Simulation summary

Within r²SCAN, Be₂GaPTe₂ (P3m1) is found to have a shear modulus of 47 GPa and a Young's modulus of 114 GPa.

ReNF (P21/c) was studied in PBE, where its energy of formation equals -0.79 eV per atom.

CrSI (P4₂/mmc) was studied in PBE, where its density equals 4.71 g/cm³, its cohesive energy equals 3.37 eV/atom and its states at Fermi level equals 0.04 per eV per atom.

Within r²SCAN, W₂Ru₅B₃ (Cmc2₁) is found to have a net moment of 0.00 μB per atom.

K₄ZnAs₂ (R3̄m) was studied in DD-r²SCANH with spin-orbit coupling, where its excess of the least direct gap over the band gap by DD-r2SCANH equals 0.00 eV.

TlBi₃O₄Br₂ (P4/mmm) was studied in r²SCAN+rVV10, where its net moment equals 0.00 μB per atom.

When Mn2FeSbO6 (ilmenite type, R-3) is measured, the density is 5.63 g/cm³. Within r²SCAN+U, double perovskite Mn₂FeSbO₆ is found to have a density of 5.88 g/cm³ and an energy above competing phases of 40 meV/atom.

Within r²SCAN, BaCeN₂ (P6₃/mmc) is found to have a volume of 18.4 Å³ per atom.

Within PBE, BaPdZnAs₂ (I4/mmm) is found to have a density of 6.56 g/cm³, an energy above competing phases of 45 meV/atom, a cohesive energy of 3.23 eV/atom and a states at Fermi level of 0.31 per eV per atom.

Within HSE06, CsMn₄AsSe₃ (Amm2) is found to have a largest atomic moment of 4.29 μB, a magnetisation of 0.00 T and a lead of parallel spins over the best other order of -278 meV per magnetic atom.

CdTa₂O₆ (P4₂/mnm) was studied in r²SCAN, where its energy of formation equals -2.73 eV per atom.

CsCuO (Cmcm) was studied in r²SCAN, where its energy of formation equals -1.08 eV per atom.

As measured, GdPt (Pnma) has a volume of 22.25 Å³/atom (diffraction). Within PBE, GdPt (Pnma) is found to have a volume of 23.0 Å³ per atom.

Cs₂TeF₆ (P3m1) was studied in r²SCAN, where its density equals 4.62 g/cm³ and its cohesive energy equals 3.63 eV/atom.

Ac₂Ti₂As₂O₃ (I4/mmm) was studied in r²SCAN, where its bulk modulus equals 91 GPa.

W₄FeCoB₄ (P4/mnc) was studied in r²SCAN, where its largest atomic moment equals 2.29 μB, its magnetisation equals 0.00 T, its size of the spin polarisation at Fermi level equals 0.0 % and its lead of parallel spins over the best other order equals -35 meV per magnetic atom.